{"formula": "Cd₄SSeTe₃Zn", "sg": "No. 8", "case": "in the unit cell of Mg₄ZnSSeTe₃", "xc": "DFT (PBEsol)", "remark": "without LO-TO splitting", "highest-frequency Γ mode without LO–TO splitting [cm-1]": 275}
{"formula": "AlCl₇Se", "sg": "No. 1", "case": "at 6 GPa", "xc": "r2SCAN+D3(BJ)", "remark": "without LO-TO splitting", "highest-frequency Γ mode without LO–TO splitting [cm-1]": 570}
{"formula": "V3TaRu2", "sg": "P4/mmm", "xc": "PET-OMAD-S (machine-learned potential)", "remark": "without LO-TO splitting", "highest-frequency Γ mode without LO–TO splitting [cm-1]": 296}
{"formula": "K2Li2SnTe4", "sg": "Fmm2", "case": "+3.6% biaxial strain in the (001) plane, other dimensions held", "xc": "DFT (PBEsol)", "remark": "without LO-TO splitting", "highest-frequency Γ mode without LO–TO splitting [cm-1]": 340}
{"formula": "AuPd₇", "sg": "No. 225", "xc": "GFN1-xTB (tight binding)", "remark": "without LO-TO splitting", "highest-frequency Γ mode without LO–TO splitting [cm-1]": 190}
{"formula": "CuMgO₂", "sg": "No. 123", "xc": "MACE-MPA-0 (machine-learned potential)", "remark": "without LO-TO splitting", "highest-frequency Γ mode without LO–TO splitting [cm-1]": 684}
{"formula": "CdHgMg₂Se₅Zn", "sg": "No. 8", "xc": "r2SCAN meta-GGA", "remark": "without LO-TO splitting", "highest-frequency Γ mode without LO–TO splitting [cm-1]": 299}
{"formula": "PH2F3", "sg": "Cmcm", "case": "at 1.5 GPa", "xc": "HSE06+D3", "remark": "without LO-TO splitting", "highest-frequency Γ mode without LO–TO splitting [cm-1]": 2693}
{"formula": "Hf₃Si₂", "sg": "No. 127", "case": "ε_biax = -2% in the (110) plane", "xc": "r2SCAN meta-GGA", "remark": "without LO-TO splitting", "highest-frequency Γ mode without LO–TO splitting [cm-1]": 445}
{"formula": "NaO", "sg": "No. 194", "xc": "DFT (PBEsol)", "remark": "without LO-TO splitting", "highest-frequency Γ mode without LO–TO splitting [cm-1]": 789, "observed": "NaO (P-62m): highest zone-centre phonon = 794 cm⁻¹ (powder, Raman)"}
{"formula": "La₂NiZn", "sg": "No. 38", "case": "+3% biaxial strain in (001), no Poisson relaxation", "xc": "HSE06 hybrid DFT", "remark": "without LO-TO splitting", "highest-frequency Γ mode without LO–TO splitting [cm-1]": 161}
{"formula": "BaMgPt2Zn", "sg": "I-4m2", "xc": "HSE06 hybrid DFT", "remark": "without LO-TO splitting", "highest-frequency Γ mode without LO–TO splitting [cm-1]": 266}
{"formula": "CaCo₂Ge₂Y", "sg": "No. 164", "xc": "PET-OMat-S (machine-learned potential)", "remark": "doubtful: it relaxed to a cell whose proportions differ from the given one's by over 8%; without LO-TO splitting", "highest-frequency Γ mode without LO–TO splitting [cm-1]": 272}
{"formula": "Pt₂Se₆Ti", "sg": "No. 164", "case": "at 8 GPa", "xc": "rVV10", "remark": "without LO-TO splitting", "highest-frequency Γ mode without LO–TO splitting [cm-1]": 294}
{"formula": "AgRbS₂Zn", "sg": "No. 15", "case": "in the unit cell of RbNaZnS₂", "xc": "DFT (PBEsol)", "remark": "without LO-TO splitting", "highest-frequency Γ mode without LO–TO splitting [cm-1]": 288}
{"formula": "MoSi2-type AlAu₂", "case": "ε_biax = -0.5% in the (001) plane", "xc": "HSE06 hybrid DFT", "remark": "without LO-TO splitting", "highest-frequency Γ mode without LO–TO splitting [cm-1]": 198}
{"formula": "CoPd₅", "sg": "No. 189", "xc": "EAM (force field)", "remark": "without LO-TO splitting", "highest-frequency Γ mode without LO–TO splitting [cm-1]": 218}
{"formula": "rutile O₂Sn", "sg": "No. 136", "case": "ε_biax = -2.4% in the (100) plane", "xc": "r2SCAN meta-GGA", "remark": "without LO-TO splitting", "highest-frequency Γ mode without LO–TO splitting [cm-1]": 778, "observed": "unstrained O2Sn (P42/mnm): highest zone-centre phonon = 781 cm⁻¹ (Raman)"}
{"formula": "V4FeW3", "sg": "Im-3m", "case": "+5.4% shear strain between [110] and [001]", "xc": "DFT (PBEsol)", "remark": "without LO-TO splitting", "highest-frequency Γ mode without LO–TO splitting [cm-1]": 332}
{"formula": "MnSnTl", "sg": "No. 107", "xc": "MACE-MPA-0 (machine-learned potential)", "remark": "without LO-TO splitting", "highest-frequency Γ mode without LO–TO splitting [cm-1]": 126}
{"formula": "Al₂C₃Ta", "sg": "No. 164", "case": "ε_biax = +1% in the (10-10) plane", "xc": "MACE-MPA-0 (machine-learned potential)", "remark": "without LO-TO splitting", "highest-frequency Γ mode without LO–TO splitting [cm-1]": 591}
{"formula": "InNi₂Ta", "sg": "No. 225", "xc": "HSE06 hybrid DFT", "remark": "without LO-TO splitting", "highest-frequency Γ mode without LO–TO splitting [cm-1]": 196}
{"formula": "TaAl2", "sg": "Cmmm", "xc": "DFT (PBEsol)", "remark": "without LO-TO splitting", "highest-frequency Γ mode without LO–TO splitting [cm-1]": 363}
{"formula": "CaCu₄La", "sg": "No. 44", "xc": "PET-OMat-S (machine-learned potential)", "remark": "without LO-TO splitting", "highest-frequency Γ mode without LO–TO splitting [cm-1]": 189}